Calculated properties

* orthorhombic NiTiSi (space group No. 62), under biaxial strain of -2% in the (001) plane: DFT (PBE) lattice constant a 6.036 Å, lattice constant b 3.590 Å, lattice constant c 7.131 Å, density 5.788 g/cm³, mean distance to the nearest neighbour 2.380 Å, shortest distance from Ni to its first shell of neighbours 2.296 Å; vs experiment: NiTiSi (Pnma): a = 6.148, b = 3.67, c = 7.017 Å (diffraction, on the paper's own axes)
* MgS (space group No. 216): DFT (PBEsol) formation energy -1.41 eV per atom; vs experiment: MgS (niningerite, Fm-3m): formation enthalpy = -348 kJ/mol (298.15 K)
* GaAlCu2O4 (space group No. 149): DFT (PBEsol) computed band gap 1.46 eV; vs experiment: CuAl0.5Ga0.5O2 (alloy, R-3m): band gap = 2.84 eV (optical absorption)
* matlockite PbFCl, under 4 GPa: DFT (PBEsol) (remark: without LO-TO splitting) highest zone-center phonon 307 cm⁻¹
* Al2GaAs3 (space group No. 119), under biaxial strain of +1% in the (001) plane: HSE06@PBE computed band gap 1.64 eV
* PtTe2, atomically thin sheet, +0.75% uniaxial strain along the shortest lattice vector: PBE0@PBE computed band gap 1.59 eV
* InS (space group No. 12): PBE+D3(BJ) shear modulus (Hill average) 19.96 GPa, Young's modulus (Hill average) 50.66 GPa, Poisson's ratio (Hill average) 0.269
* MnCoSr2O5 (space group No. 123), ε_[001] = +1.2%, uniaxial: MACE-MPA-0 (machine-learned potential) volume 13.2 Å³ per atom
* InLa2ScO6 (space group No. 146): DFT (PBE) computed smallest direct gap 4.102 eV
* ZnPbK2As2 (space group No. 187): PBE+D3 formation energy -0.21 eV per atom
* MnTiSr2O6 (space group No. 123), under 8 GPa: PBE+U (remark: not the ground state) largest spin moment on one atom 2.904 μB
* InPGe (space group P63/mmc): DFT (PBEsol) volume 20.9 Å³ per atom
* Al4P3Sb (space group No. 8): GW (G0W0 from PBE) computed band gap 1.44 eV
* SnZnO2 (space group No. 99): rev-vdW-DF2 (remark: doubtful) hole mass (harmonic mean over directions) 0.969 m_e
* TaW2 (space group Fmmm), +2.4% biaxial strain in the (001) plane: DFT (PBE) volume 17.1 Å³ per atom
* rhombohedral Sb: PET-OMat-S (machine-learned potential) bulk modulus 39 GPa; vs experiment: bulk modulus = 38.2 GPa (rhombohedral)
* GaSc2YN4 (space group No. 160): PET-OMAD-S (machine-learned potential) formation energy -1.51 eV per atom
* Al2GaInN4 (space group No. 111): PET-OMAD-S+D3(BJ) (machine-learned potential) formation energy -0.91 eV per atom
* Ti2HfPb3O9 (space group No. 65): r2SCAN meta-GGA (remark: doubtful) electron effective mass 0.79 electron masses
* SnCdSe2, sheet, on the lattice of SnHgSe2: r2SCAN meta-GGA electron effective mass 0.32 electron masses
* ZnGeN2 (space group No. 156): DFT (PBEsol) shear modulus (Hill average) 80.12 GPa, Young's modulus (Hill average) 206.2 GPa, elastic constant C11 272.9 GPa, elastic constant C12 118.2 GPa, elastic constant C13 82.07 GPa, elastic constant C33 339.2 GPa
* HfTiO4 (space group C2/m): DFT (PBE) (remark: doubtful) hole mass (harmonic mean over directions) 1.974 m_e
* delta-TaN: revPBE elastic constant C44 47.74 GPa, Poisson's ratio (Hill average) 0.354, longitudinal speed of sound in a polycrystal 5.556 km/s, transverse speed of sound in a polycrystal 2.641 km/s, elastic Debye temperature 399.1 K
* Ti2W2Cu (space group Cm): DFT (PBEsol) computed band gap 0.00 eV